Experiment gives MgV2O4 (I41/amd) an ordered moment of 0.7 μB (for V, neutron diffraction). We ran PBEsol+U on tetragonal MgV2O4 (space group I41/amd, tetragonal) and found that its density of states within about 0.4 eV of the Fermi energy is 0.409 states/eV per atom and its max. atomic spin moment ms is 1.814 μB. When a bismuth dopant on a ruthenium site in 4H-BaRuO3 (1 in 8) is calculated with r²SCAN, the substitutional energy is 1.32 eV. We ran vdW-DF-cx on a thin (100)-oriented layer of MoAl (about 8 Å thick, with Si for the outermost Al) and found that its vacuum work function is 4.03 eV. We ran HSE03 on a silver dopant on a platinum site in tetragonal LaPt4Au8 (space group I4/mmm, tetragonal) (25% Ag) and found that its density of states within about 0.4 eV of the Fermi energy is 0.273 states/eV per atom. We ran GGA-PBEsol on Ca3Zn2Ga (space group P4/mmm) and found that its bulk modulus B is 39 GPa. We ran r²SCAN on a neutral aluminum monovacancy (site 1 of 2) in rhombohedral GaAl2BAs4 (space group R3m, rhombohedral) (32-atom cell) (remark: doubtful: the moment doesn't fit the electron count, so bands are partly filled on this k-mesh) and found that its cell spin magnetic moment is 1.212 μB and its max. atomic spin moment ms is 0.371 μB. When monoclinic Co7Ga3 (space group C2/m, monoclinic) is calculated with optB86b-vdW, the magnetic moment is 0.73 μ_B/atom. We ran GGA-PBEsol on a (11-20) film of Y2PtAs2 (about 8 Å thick (on the ordered crystal's own axes)) and found that its IP is 3.89 eV. When Te substituting for As (site 1 of 2) in Y4As3Sb (space group Cmmm) (1 in 12) is calculated with HSE12s, the density of states within about 0.4 eV of the Fermi energy is 0.105 states/eV per atom. When HfScNbB6 (space group P-6m2) is calculated with OFR2, the formation enthalpy is -0.97 eV per atom. When the (010) surface of Ba2SrAg (space group Pnma) (5.5 Å film) is calculated with GGA-PBEsol, the density of states within about 0.2 eV of the Fermi energy is 1.267 states/eV per atom. When the trigonal BaTlAs(11-20) surface (space group P3m1, trigonal) (4.6 Å film) is calculated with PET-OMat-S (machine-learned potential), the specific surface energy is 0.36 J m⁻². When the tetragonal LaAgF4(101) surface (space group P4/mmm, tetragonal) (6.6 Å film) is calculated with r2SCAN+D3(BJ), the IP is 6.25 eV. We ran rev-vdW-DF2 on rhombohedral Pd6AuIn8 (space group R-3, rhombohedral) (remark: doubtful: it includes the strain energy of another functional's geometry) and found that its formation enthalpy is -0.38 eV per atom. When the tetragonal Pd2Au2Bi(100) surface (space group P4/mbm, tetragonal) (14.5 Å film) is calculated with r2SCAN+SOC (remark: doubtful: it includes the strain energy of another functional's geometry), the specific surface energy is 1.00 J m⁻². When the (100) surface of BaZn2AlSn (space group I4mm) (4.6 Å film) is calculated with PET-MAD-S 1.6 (machine-learned potential), the specific surface energy is 0.79 J m⁻². Measurements on InAs (F-43m) find a work function of 4.9 eV (single crystal, (110) face, n-type). When the rock-salt InAs(110) surface (12.0 Å film) is calculated with r2SCAN+SOC, the vacuum work function is 4.80 eV. When Ti4Ni5Ag3Al4 (space group P-43m) is calculated with SevenNet-0 (machine-learned potential), the maximum zone-centre vibrational frequency of the computational cell is 309.3 cm-1 and the mixing energy relative to TiAg2Al and TiNi2Al in the Fm-3m structure is 73.92 meV/atom. We ran HSE on trigonal SrFeCr2O8 (space group P-3, trigonal) and found that its density of states within about 0.4 eV of the Fermi energy is 0.190 states/eV per atom, its electron spin polarization in an energy window around EF is -100 % and its max. atomic spin moment ms is 4.003 μB. When a neutral calcium-on-indium antisite in tetragonal CaNi2In2 (space group I4/mmm, tetragonal) (25-atom cell, from the pure elements) is calculated with r²SCAN, the formation energy is 0.61 eV. When the tetragonal Ti3Co2Cu(110) surface (space group P4/mmm, tetragonal) (8.3 Å film) is calculated with GGA-PBEsol, the specific surface energy is 1.94 J m⁻². We ran GGA-PBEsol on a platinum dopant on a nickel site in orthorhombic CoNi2Cu3Al6 (space group Cmmm, orthorhombic) (1 in 4) and found that its substitutional energy is -0.57 eV. We ran HSE on a tin dopant on an indium site (site 2 of 4) in monoclinic In4AlPSb4 (space group Cm, monoclinic) (1 in 12) and found that its substitutional energy is 1.15 eV. We ran HISS on the tetragonal MgAc2O4(100) surface (space group I4/mmm, tetragonal) (9.8 Å film) and found that its electron affinity χ is 1.33 eV.